Computed values

## Ta5AgIn4 [P4/mmm]
DFT-PBEsol results
volume: 18.5 A^3/atom

## cubic Laves phase Co2Ti
TM results
volume: 11.9 A^3/atom
lab value: volume = 12.55 Å³/atom (diffraction)

## Mo2TaVSe8 [Pmm2]
r2SCAN+D3(BJ) results
volume: 20.8 A^3/atom

## W3Al2 [R-3m]
DFT-r2SCAN results
volume: 15.4 A^3/atom

## Pd2Ti [I4/mmm]
DFT-PBEsol results
volume: 14.9 A^3/atom

## ZnLiBN2 [I-4m2]
DFT-HSE06 results
volume: 12.1 A^3/atom

## C10H24Cu2N4O8 [P-1], external pressure of 0.5 GPa
r2SCAN+D3(BJ) results
remark: not the ground state
volume: 8.1 A^3/atom
lab value: C10H24Cu2N4O8 (P-1) at ambient pressure: volume = 8.57 Å³/atom (123 K, diffraction)

## C6H6B2F2O4 [P-1]
r2SCAN+D3(BJ) results
volume: 9.0 A^3/atom
lab value: volume = 9.34 Å³/atom (100 K, diffraction)

## VTi3N4 [Cmmm], -0.75% equibiaxial strain in (001)
rMS-RPBEl results
volume: 9.3 A^3/atom

## SnIn2PtO6 [R3]
DFT-HSE06 results
volume: 12.7 A^3/atom

## AgC6F5 [Cmcm]
HSE06+D3 results
volume: 13.4 A^3/atom
lab value: volume = 13.15 Å³/atom (173 K, diffraction)

## PtHf3 [Pm-3n]
DFT-HSE06 results
volume: 19.3 A^3/atom

## Ta6CrMo5 [Immm], -1.5% biaxial strain in the (010) plane
DFT-HSE06 results
volume: 16.0 A^3/atom

## NiRu4Ge5 [C2/m]
N12 results
volume: 13.4 A^3/atom

## CaB2S4 [I4/m]
PET-OMAD-S (machine-learned potential) results
volume: 17.9 A^3/atom

## Pb2Hg4SSe5 [P3m1]
WC results
volume: 31.0 A^3/atom